Calculated properties

Compound, Space group, System, Method, Theoretical Eg [eV], lab value
rutile O₂Sn, -, pressure: 4 GPa, HSE06@PBE, 2.93, "O2Sn (rutile, P42/mnm) at ambient pressure: band gap 3.7 eV"
zinc-blende InP, -, uniaxial strain ε = +0.75% along [001], LDA (VWN), 0.40, "unstrained InP (cubic (-43m), F-43m): band gap 1.35 eV"
hexagonal close-packed Mg, -, -, revPBE, 0.00, "band gap 0 eV (a metal, no gap)"
Al₆Ca, Pm-3m, -, GGA-PBEsol, 0.00, -
Ga₂O₄Zn, Fd-3m, using the ZnAl₂O₄ cell parameters, GGA-PBE, 3.26, -
CdS, P6₃/mmc, -, GGA-PBEsol, 0.59, CdS (P63mc): band gap 2.58 eV (at 1.3 K)
rock-salt MgS, Fm-3m, -, HSE, 3.81, -
Ag, Fm-3m, [001]–[110] shear strain: +1.5%, GGA-PBEsol, 0.00, "unstrained Ag (Fm-3m): band gap 0 eV (a metal, no gap)"